Computed values

compound & symmetry & case & experiment & functional & remark & result \\
\hline
YAlSi & Cmcm & neutral Y on the Al site, relative to the pure elements, supercell of 36 atoms & - & DFT (PBEsol) & doubtful: it includes the strain energy of another functional's geometry & formation energy 0.93 eV \\
Al$_{5}$P$_{2}$As$_{3}$ (11$\bar{2}$0) & R3m & 6.0 Å thick film & - & DFT (PBE) & - & surface energy 0.81 J m-2 \\
ZrPtSi & F-43m & - & - & DFT (PBE) & - & theoretical widest DOS gap near the Fermi level E$_{F}$ 1.476 eV; theoretical E$_{gap}$ (HOMO-LUMO) 1.476 eV \\
Au1 Cd2 Cu1 Pb2(110) & F222 & slab thickness = 4.8 Å & - & DFT (PBE) & doubtful & average DOS within approximately ±0.2 eV of the Fermi level 0.444 states/eV per atom \\
CaPbGe & F-43m & - & - & DFT (PBE) & - & average DOS within approximately ±0.4 eV of the Fermi level 0.579 states/eV per atom \\
Si$_{2}$GeN$_{4}$ (010) & P2$_{1}$/m & 7.4 Å thick film & - & HSE06@PBE & - & ionization potential (IP) 6.65 eV \\
MnO$_{2}$ & - & slab model of the (100) surface, ~9 Å thick, outermost O replaced by Se & - & r2SCAN meta-GGA & - & workfunction 5.54 eV \\
Ta$_{2}$TiC$_{3}$ (001) & Immm & 9.4 Å thick film & - & BLYP & - & workfunction 3.85 eV \\
MoN & P63/mmc & (11-20) surface, 5.7 Å film & - & DFT (PBEsol) & - & surface energy 2.61 J m-2 \\
NiTi2 & - & (111) film, about 10 Å thick, with Ta for the outermost Ti & - & WC & - & net spin moment 0.13 Bohr magnetons per atom \\
ZnBi (001) & Pbca & 4.1 Å thick film & - & DFT-LDA & - & ionization potential (IP) 4.26 eV \\
TaRu & R-3m & Sc substituting for Ta, 1 in 16 & - & DFT (PBEsol) & - & average DOS within approximately ±0.4 eV of the Fermi level 1.009 states/eV per atom \\
InGa2AsSb2 & P3m1 & (11-20) surface, 6.5 Å film & - & DFT (PBEsol) & - & CBM depth below vacuum 4.64 eV \\
Sr & - & slab model of the (10$\bar{1}$0) surface, ~11 Å thick, outermost Sr replaced by Pb & - & DFT (PBEsol) & - & average nearest-neighbor distance 3.562 angstrom; distance between the outermost atomic planes 6.307 angstrom; d$_{NN}$ between a substituted site and the rest of the film 3.321 angstrom \\
3R-MoSe$_{2}$ & - & freestanding sheet, 3L & bulk MoSe2 (P63/mmc): smallest direct gap 1.55 eV (single crystal, 300 K, A exciton transition energy, exciton binding not added, piezoreflectance) & DFT (PBE) & - & theoretical lowest direct bandgap 1.420 eV \\
NiAsSe & P213 & neutral Ni-on-As antisite, 24-atom cell, from the pure elements & - & PET-OMat-S (machine-learned potential) & - & formation energy 1.44 eV \\
Cd$_{2}$InGa$_{3}$O$_{8}$ & R$\bar{3}$m & - & - & DFT (PBEsol) & - & mean atomic volume 12.1 Å³ per atom \\
antifluorite Li$_{2}$S & - & - & volume 15.62 Å³/atom (diffraction) & DFT (PBE) & - & mean atomic volume 15.5 Å³ per atom \\
HfSiO4 & I41/amd & (110) surface, 4.7 Å film & - & DFT (PBEsol) & - & ionization potential (IP) 7.86 eV \\
TaNbAsP (010) & Imm2 & 3.4 Å thick film & - & DFT (PBE) & doubtful: the gap is so narrow that the bands may be crossed or inverted & theoretical VBM–CBM gap 0.02 eV \\
In2AsSb & P3m1 & neutral In vacancy (next to 3 As and 1 Sb), under +1% of biaxial strain in the (0001) plane, 36-atom cell, from the pure elements & - & DFT (PBE) & doubtful & formation energy 2.75 eV \\
PtCu2 & P-3m1 & (11-20) surface, 5.4 Å film & - & DFT (PBE) & - & average nearest-neighbor distance 2.508 angstrom; slab thickness between the outermost nuclei 4.039 angstrom; minimum nearest-neighbour distance 2.463 angstrom \\
MnCoPt$_{3}$Ni$_{3}$ & P4mm & Fe at the Pt position (next to 4 Co, 4 Ni and 4 Pt), with 16.7% iron & - & DFT (PBEsol) & - & average DOS within approximately ±0.4 eV of the Fermi level 1.116 states/eV per atom; electron spin polarization in an energy window around E$_{F}$ -35.13 %; total spin moment m$_{s}$ of the cell 18.46 μ_B; largest local magnetic moment (spin contribution) 3.380 μ_B \\
Sn$_{2}$GeSi$_{3}$N$_{8}$ & Pm & neutral Sn vacancy defect (site 2 of 2), supercell of 28 atoms & - & r²SCAN0 & - & theoretical E$_{gap}$ (HOMO-LUMO) 2.880 eV; total spin moment m$_{s}$ of the cell 4 μ_B; largest local magnetic moment (spin contribution) 0.627 μ_B \\
monoclinic AlNbO$_{4}$ (100) & - & 11.6 Å thick film & - & DFT (PBEsol) & - & theoretical VBM–CBM gap 3.36 eV \\
6R-PbI$_{2}$ & R$\bar{3}$m & freestanding sheet, 1 ML & PbI2 (P63mc): optical gap 2.58 eV (nanostructure, 3 layers, 3 nm, 4 K, exciton photoluminescence peak wavelength) & DFT-LDA & - & theoretical lowest direct bandgap 2.765 eV \\
Ag$_{2}$GeS$_{3}$ (010) & Cmc2$_{1}$ & 3.5 Å thick film & - & DFT (PBEsol) & - & ionization potential (IP) 5.35 eV \\
LaAgAl$_{3}$ (100) & I4mm & 8.7 Å thick film & - & PET-MAD-S 1.6 (machine-learned potential) & - & surface energy 1.18 J m-2 \\
Zr$_{2}$CN & Pmmm & neutral interstitial N, biaxial ε$_{∥}$ = +3% in (100) ({110} in cubic indices), 32 atoms/cell, μ$_{i}$ from the pure elements & - & DFT (PBE) & doubtful: it includes the strain energy of another functional's geometry & formation energy 2.32 eV \\
Al3In2GaSe6 & - & sheet & - & DFT (PBEsol) & doubtful & CBM depth below vacuum 3.79 eV \\
WReS$_{4}$ & Cm & - & - & SevenNet-l3i5 (machine-learned potential) & doubtful: it includes the strain energy of another functional's geometry & E$_{form}$ -0.60 eV per atom \\
C & Fd$\bar{3}$m & - & volume 5.67 Å³/atom (diffraction) & DFT-LDA & - & mean atomic volume 5.5 Å³ per atom \\